crystal; symmetry; theory; volume [Å3/atom]; observed
tetragonal lead(II) oxide (PbO); P4/nmm; DFT-PBE; 23.1; volume = 19.67 Å³/atom (182 K, diffraction)
rhombohedral zinc germanate (Zn2GeO4); R-3; DFT-PBEsol; 13.3; volume = 13.41 Å³/atom (diffraction)
cubic osmium ditelluride (OsTe2); Pa-3; HSEsol; 21.4; volume = 21.81 Å³/atom (diffraction)
orthorhombic molybdenum diiodide (MoI2); Cmce; DFT-r2SCAN; 38.0; volume = 34.64 Å³/atom (diffraction)
face-centered cubic aluminum; -; vdW-DF3-opt2; 16.4; volume = 16.41 Å³/atom (diffraction)
PbCl2-type ThS2; Pnma; RPBE; 23.1; volume = 22.29 Å³/atom (diffraction)
chalcopyrite silver aluminum sulfide; -; DFT-PBE; 21.7; volume = 20.80 Å³/atom (diffraction)
jalpaite (Ag3CuS2); -; DFT (LDA); 16.4; volume = 18.41 Å³/atom (diffraction)
A15 trichromium silicide; -; DFT-HSE06; 14.6; volume = 11.81 Å³/atom (diffraction)
α-iron tetraphosphide; -; optB88-vdW; 14.7; FeP4 (C2221): volume = 14.13 Å³/atom (diffraction)
cubic sodium telluride (Na2Te); Fm-3m; AM05; 32.6; volume = 32.60 Å³/atom (diffraction)
marcasite-type FeSe2; Pnnm; PBE+U; 21.6; volume = 16.52 Å³/atom (198 K, diffraction)
orthorhombic KIn(TeO3)2; Pnma; LAK; 16.8; volume = 16.01 Å³/atom (298 K, diffraction)
delafossite cuprous ferrite; R-3m; PBE+U; 11.9; volume = 11.41 Å³/atom (diffraction)
tetragonal lithium barium gallium selenide (LiBa4Ga5Se12); P-421c; DFT-PBEsol; 27.1; volume = 27.35 Å³/atom (93 K, diffraction)
alpha-beryllium bromide; -; BEEF-vdW; 30.3; volume = 26.77 Å³/atom (diffraction)
zircon-type lutetium phosphate; I41/amd; revPBE; 12.1; volume = 11.44 Å³/atom (298 K, diffraction)
fluorite-type strontium chloride; -; DFT-HSE06; 28.7; volume = 28.30 Å³/atom (diffraction)
rock-salt CaS; Fm-3m; PET-OMATPES (a learned potential that was trained on r2SCAN), at its own relaxed structure and not DFT's; 23.2; volume = 23.03 Å³/atom (diffraction)
K2SO4; Pnma; vdW-DF-cx; 15.5; volume = 15.36 Å³/atom (200 K, diffraction)
half-Heusler LuPtBi; F-43m; HSE06+D3; 23.0; -
chalcopyrite zinc germanium arsenide; I-42d; r2SCAN-L; 22.9; volume = 22.40 Å³/atom (diffraction)
tetragonal potassium borohydride; -; PET-OMATPES (a learned potential that was trained on r2SCAN), at its own relaxed structure and not DFT's; 11.9; volume = 12.01 Å³/atom (diffraction)
orthorhombic Ba3Tb2P4S16; Pbcn; DFT-PBE; 25.9; volume = 24.74 Å³/atom (293 K, diffraction)
zinc-blende AlAs; F-43m; LAK; 23.5; volume = 22.67 Å³/atom (diffraction)
CsCl-type ZrRu; -; revTPSS; 17.0; volume = 17.16 Å³/atom (diffraction)
pyrite-type manganese ditelluride; Pa-3; revPBE; 27.6; volume = 27.89 Å³/atom (diffraction)
trigonal europium zinc phosphide (EuZn2P2); P-3m1; DFT-PBE; 19.9; -
CoB; Pnma; BLYP; 8.1; volume = 7.86 Å³/atom (diffraction)
tetragonal lanthanum copper oxyselenide (LaCuOSe); P4/nmm; vdW-DF-cx; 17.5; volume = 18.19 Å³/atom (diffraction)
tetragonal barium manganese arsenide (BaMn2As2); I4/mmm; PBE+D3; 21.3; -
trigonal strontium bismuth oxide (SrBi2O6); P-31m; rev-vdW-DF2; 16.2; volume = 15.77 Å³/atom (diffraction)